Calculated properties

compound & space group & system & method & remark & result & experiment \\
\hline
Ti3Nb2Cr2 & C2/m & - & MACE-MPA-0 (machine-learned potential) & - & VRH shear modulus G 25.03 GPa; E_Hill 70.74 GPa; Poisson's ratio ν_H in the Hill approximation 0.413; polycrystalline longitudinal elastic wave velocity v_l 5.091 km/s; speed of sound (shear waves, polycrystal) 1.962 km/s; θ_D from elastic constants 263.9 K & - \\
Na2InBiBr6 & R3 & - & DFT-PBEsol & - & calculated direct band gap 2.018 eV & - \\
ordered W0.5Mo0.5S0.25Se1.75 & P3m1 & - & r2SCAN+rVV10 & - & average volume per atom 20.4 A^3/atom & - \\
Pb7S3Se3Te & R3m & (0001) in-plane biaxial strain of +1% & SevenNet-0 (machine-learned potential) & - & average volume per atom 29.7 A^3/atom & - \\
C3H3N7O3 & P-1 & (100) in-plane biaxial strain of -1.6% & HSE06+D3 & - & average volume per atom 10.7 A^3/atom & unstrained C3H3N7O3 (P-1): volume = 10.86 Å³/atom (150 K, diffraction) \\
Sr3Al3Si2SbO14 & P321 & +1.5% biaxial strain in the (0001) plane, other dimensions held & HSE06+BSE & - & exciton binding energy (lowest direct state) 1.064 eV; lowest bright exciton energy 4.809 eV; BSE refractive index at 589 nm 1.788 & - \\
Ag5Ga4 & I4/mmm & - & DFT-r2SCAN & doubtful: it includes the strain energy of another functional's geometry & formation energy from the elements 0.06 eV/atom & - \\
Ga3Al3Sb2PAs3 & Cm & uniaxial [100] strain of +1.5% & SCAN & - & electron effective mass m* 0.22 mₑ & - \\
SrGeF & R-3m & - & DFT-HSE06 & - & calculated E_g 1.11 eV & - \\
Ba2Pt3CuSn4 & P-4m2 & pressurized to 0.5 GPa & DFT-PBEsol & - & N(E) within ~0.2 eV of E_F 0.503 states/eV per atom & - \\
TiSnPtS6 & R3 & - & DFT (LDA) & - & formation energy from the elements -0.84 eV/atom & - \\
CuCo5 & Cmmm & - & WC & - & magnetic moment per atom 1.33 μ_B/atom & - \\
RuCo2IrRh2Al6 & Pmm2 & - & HSEsol & - & calculated E_g 0.00 eV & - \\
Ni5AgIn9 & P31m & - & BEEF-vdW & doubtful: it includes the strain energy of another functional's geometry & formation energy from the elements -0.07 eV/atom & - \\
ordered GaSe0.75S0.25 & P63mc & - & MACE-MPA-0+D3(BJ) (machine-learned potential) & - & VRH shear modulus G 21.26 GPa; E_Hill 53.29 GPa; C11 96.16 GPa; C12 29.85 GPa; C13 11.95 GPa; C33 48.62 GPa & - \\
MgCuSTe & P4/mmm & pressurized to 4.5 GPa & MS-B86bl & doubtful & optical reflectance for 589 nm light 15.59 % & - \\
EuAg2Si2 & I4/mmm & - & PBEsol+SOC & - & N(E) within ~0.2 eV of E_F 1.125 states/eV per atom; maximum site-projected spin moment 6.398 μB; largest absolute orbital contribution to an atom's magnetic moment 0.521 μB & - \\
ordered Ba0.5Sr0.5PbSe2 & P2/m & - & DFT (LDA) & - & average volume per atom 29.6 A^3/atom & - \\
C18H14N2O2Se2 & P21/c & - & HSE06+D3(BJ) & - & calculated direct band gap 2.525 eV & - \\
Ti2TaMoC3 & P1 & - & WC & - & N(E) within ~0.4 eV of E_F 0.413 states/eV per atom & - \\
La2RhCuB2N2 & P-4m2 & - & BLYP & - & N(E) within ~0.2 eV of E_F 0.464 states/eV per atom & - \\
Mg8TiSi3O16 & Pm & - & HSE06+BSE & - & exciton binding energy (lowest direct state) 2.126 eV; optical reflectance for 589 nm light 7.746 %; real part of the complex refractive index at 589 nm 1.771 & - \\
ordered Zn0.2Cd0.8S0.8Se0.2 & P1 & uniaxial [010] strain of -1% & PET-OMAD-S (machine-learned potential) & - & average volume per atom 24.1 A^3/atom & - \\
ordered Ga0.2Al0.8As0.4Sb0.6 & I-4m2 & (001) in-plane biaxial strain of -1.5% & AK13 & - & calculated direct band gap 1.795 eV & - \\
NbNi2Fe & P4/mmm & - & rVV10 & - & formation energy from the elements -0.03 eV/atom & - \\
AgTe2O5 & C2/c & +0.8% biaxial strain in the (001) plane & rev-vdW-DF2 & - & average volume per atom 15.2 A^3/atom & - \\
ordered Ge0.5Sn0.5Pb3C3 & R3m & - & MACE-MPA-0 (machine-learned potential) & - & formation energy from the elements 1.19 eV/atom & - \\
TiNb4 & I4/m & pressurized to 6 GPa & DFT-r2SCAN & - & average volume per atom 17.2 A^3/atom & - \\
NiCu & C2 & - & rSCAN & - & N(E) within ~0.2 eV of E_F 0.819 states/eV per atom; maximum site-projected spin moment 0.431 μB & - \\
Mn3AlB4 & Pmmm & (001) plane strained biaxially by +2%, remaining dimensions unchanged & PBEsol+DMFT & - & largest long-lived d-shell local moment in the paramagnetic state 1.412 μB; instantaneous d-shell moment (maximum over sites) 2.255 μB & - \\
LaMnSiN & P4/nmm & uniaxial [001] strain of -2.4% & DFT-PBEsol & - & average volume per atom 15.1 A^3/atom & - \\
Zn2HgS2Te & I-4m2 & pressurized to 6 GPa & DD-r2SCANH & - & calculated direct band gap 1.578 eV & - \\